DFT results

[r2SCAN+rVV10] La2GeF2 in P-3m1: ρ = 5.82 g/cm^3, energy of cohesion = 5.66 eV per atom
[r2SCAN+rVV10] RbCu2I3 in Cmcm: lowest optical phonon frequency at Γ = 25 1/cm, frequency of the highest optical mode at the Γ point (LO–TO splitting included) = 182 1/cm
[r2SCAN+rVV10 with independent particles and HSE06's gap] KSbBr4 in P2/c: independent-particle electronic dielectric constant = 4.39, Abbe value = 11.4, polarization anisotropy of the absorption onset = 0.05 eV, α(589 nm) = 0.00 per μm
[r2SCAN+rVV10] NH4In2I3 in Cmm2: volume = 22.6 Å³/atom
[HSE06 hybrid DFT] WO2Br2 (tungsten(VI) dioxydibromide) in Cc: calculated VBM–CBM gap = 2.00 eV
[r2SCAN meta-GGA] Na3ScBr6 in P2_1/c: volume = 28.0 Å³/atom; vs experiment: Na3ScBr6 (P-31c): volume 29.78 Å³/atom (diffraction)
[DD-r2SCANH with spin-orbit coupling] Li2SrTiO4 in I-42m: calculated VBM–CBM gap = 7.96 eV
[r2SCAN meta-GGA] LuCoNi3P2 in Pmn2_1: formation energy = -0.81 eV per atom
[r2SCAN meta-GGA] LiBiTi2O6 in P1: formation energy = -2.65 eV per atom
[r2SCAN, from the optical spectrum] Li6Rh7Al16 in Fm-3m: plasma frequency of the Drude term = 3.21 eV
[r2SCAN meta-GGA] CuAsTe in P2_1/m: solar absorptivity of a planar surface = 56 %, −ε′/ε″ (633 nm) = 0.00, optical reflectivity at a wavelength of 633 nm = 30 %, luminous transmittance in daylight (10 nm film) = 53 %
[r2SCAN+rVV10] K2ZnGeS4 in P4_2/nnm: net magnetic moment μ = 0.00 Bohr magnetons per atom